First-principles data

## Mg2HgF6 in Pnma
DFT-r2SCAN results
formation energy: -3.08 eV/atom

## Ag2FeSiS4 in Pc, monoclinic
DFT-r2SCAN results
net magnetic moment: 0.00 μB/atom

## Tl6SCl4 in P4/mnc, tetragonal
r²SCAN+rVV10 results
calculated band gap: 1.77 eV

## actinium oxybromide in P4/nmm, tetragonal
r²SCAN+rVV10 results
volume: 23.0 Å³/atom
lab value: volume 22.62 Å³/atom (diffraction)

## PdPtCu in I4mm, tetragonal
DFT-r2SCAN results
shear modulus: 60.3 GPa
Young's modulus: 165 GPa

## TaO2Br in Cmcm
DFT-r2SCAN results
volume: 17.8 Å³/atom

## double perovskite Y2NiRuO6
r²SCAN+U results
net magnetic moment: 0.00 μB/atom

## δ-titanium(II) hydride
DFT-r2SCAN results
remark: the magnetic order is undecided
net magnetic moment: 0.08 μB/atom

## Cr3CNCl2 in R3m
r²SCAN+rVV10 results
density: 4.65 g/cm³
energy above competing phases: 68 meV/atom
cohesive energy: 4.60 eV/atom

## Cu3Mn4ThO12 in Im-3
r²SCAN+U results
net magnetic moment: 0.55 μB/atom
lab value: saturation moment per atom 0.47 μB (perovskite-like, powder, neutron diffraction)

## VOF2 in Cc
constrained RPA (on PBEsol's bands without spin) results
repulsion U in the frontier d bands by constrained RPA: 5.2 eV
Hund's coupling J in the frontier d bands by constrained RPA: 0.44 eV
ratio U/W of the frontier d bands by constrained RPA: 1.02
ratio of the cost of moving an electron between two ions to its orbitals' spread by hopping: 3.62

## Ba2InO3Cl in P4/nmm, tetragonal
r²SCAN+rVV10 results
net magnetic moment: 0.00 μB/atom

## Ba2YbF6 in P-3m1, trigonal
DFT-PBE results
density: 6.01 g/cm³
energy above competing phases: 109 meV/atom
cohesive energy: 5.09 eV/atom
states at Fermi level: 0.21 per eV per atom

## EuGa2 in P63/mmc, hexagonal
DFT-PBE results
formation energy: -0.58 eV/atom

## sodium antimony hexafluoride in Fm-3m, cubic
DFT-r2SCAN results
bulk modulus: 26 GPa

## LiLuTi2O6 in R3, rhombohedral
DFT-r2SCAN results
density: 5.59 g/cm³
energy above competing phases: 5 meV/atom
cohesive energy: 6.57 eV/atom

## Heusler ScAu2In
DFT-PBE results
volume: 19.6 Å³/atom
lab value: volume 18.73 Å³/atom (diffraction)

## YBr3 in R-3
HSE06+D3 results
calculated least direct gap: 5.16 eV
density: 4.13 g/cm³
energy above competing phases: 11 meV/atom
lab value: density 3.95 g/cm³ (FeCl3 type)

## MgHSI in P63mc
r²SCAN+rVV10 results
net magnetic moment: 0.00 μB/atom

## Sn3BrCl5 in Amm2, orthorhombic
r²SCAN+rVV10 results
density: 4.30 g/cm³
energy above competing phases: 22 meV/atom
cohesive energy: 3.18 eV/atom

## NiAs-type manganese monoselenide
DFT-r2SCAN results
density: 5.63 g/cm³
energy above competing phases: 14 meV/atom
cohesive energy: 3.80 eV/atom
lab value: MnSe (Fm-3m): density 5.45 g/cm³, cohesive energy 680 kJ/mol (heats of formation)

## PtTeI8 in C2
optB86b-vdW results
density: 5.93 g/cm³

## HfSn(BO3)2 in R-3, rhombohedral
DFT-r2SCAN results
net magnetic moment: 0.00 μB/atom

## KNa3FeO3 in Cmc21, orthorhombic
DFT-r2SCAN results
density: 2.42 g/cm³
energy above competing phases: 49 meV/atom
cohesive energy: 3.59 eV/atom

## Be2AlB2 in R-3m, rhombohedral
DFT-r2SCAN results
bulk modulus: 145 GPa

## Li2EuGe in Pmmn, orthorhombic
DFT-r2SCAN results
largest atomic moment: 6.84 μB
magnetisation: 0.93 T
size of the spin polarisation at Fermi level: 91 %
lead of parallel spins over the best other order: 11 meV per magnetic atom

## Lu3AuO4 in Cmcm, orthorhombic
DFT-r2SCAN results
density: 10.11 g/cm³
energy above competing phases: 124 meV/atom
cohesive energy: 6.69 eV/atom

## double perovskite Ba2CdWO6 in Fm-3m, cubic
DD-r²SCANH with spin-orbit coupling results
excess of the least direct gap over the band gap by DD-r2SCANH: 0.22 eV

## Lu2IrPt in Fm-3m, cubic
DFT-PBE results
volume: 19.6 Å³/atom

## AgZnF4 in P21/c, monoclinic
r²SCAN+rVV10 results
net magnetic moment: 0.00 μB/atom

## GeCH6 in Cmc21, orthorhombic
r²SCAN+D4 results
formation energy: -0.04 eV/atom

## PbMnTeO6 in P312
r²SCAN+rVV10 results
formation energy: -1.57 eV/atom